First-principles data

| Compound | Space group | Functional | Result | experimental value |
|---|---|---|---|---|
| monoclinic MnSnF4 | C2, no. 5 | HSE06 | maximum absolute site-projected moment within Mn spheres 4.25 μ_B | - |
| BaCrO3 | C2221 | HSE06 | maximum absolute site-projected moment within Cr spheres 1.70 μ_B | - |
| Rb3V2Br9 | P63/mmc | HSE06 | maximum absolute site-projected moment within V spheres 1.80 μ_B | - |
| tetragonal Zn2MnO4 | P4_322, no. 95 | HSE06 | maximum absolute site-projected moment within Mn spheres 2.65 μ_B | - |
| CuMg2F6 | Cmce | HSE06 | maximum absolute site-projected moment within Cu spheres 0.82 μ_B | - |
| V3O3(PO4)2 | P21/c | HSE06 | maximum absolute site-projected moment within V spheres 0.81 μ_B | - |
| Li2CuNiO4 | C2/c | HSE06 | maximum absolute site-projected moment within Ni spheres 0.91 μ_B | - |
| Sr3ZnIrO6 | C2/c | HSE06 | maximum absolute site-projected moment within Ir spheres 0.50 μ_B | Sr3ZnIrO6 (rhombohedral A3BB'O6 chain structure, R-3c): ordered moment 0.87 μB (for Ir, 1.5 K, neutron powder diffraction refinement) |
| monoclinic MgCr3O(PO4)3 | P2_1/m, no. 11 | HSE06 | maximum absolute site-projected moment within Cr spheres 2.47 μ_B | - |
| BaLa4Cr4TiO15 | Cmmm | HSE06 | maximum absolute site-projected moment within Cr spheres 2.37 μ_B | - |
| trigonal K3Cu2MnBr9 | P-3m1, no. 164 | HSE06 | maximum absolute site-projected moment within Mn spheres 4.33 μ_B; maximum absolute site-projected moment within Cu spheres 0.38 μ_B; maximum absolute site-projected moment within Br spheres 0.13 μ_B | - |
| NaMn(CO3)2 | P-1 | HSE06 | maximum absolute site-projected moment within Mn spheres 3.40 μ_B | - |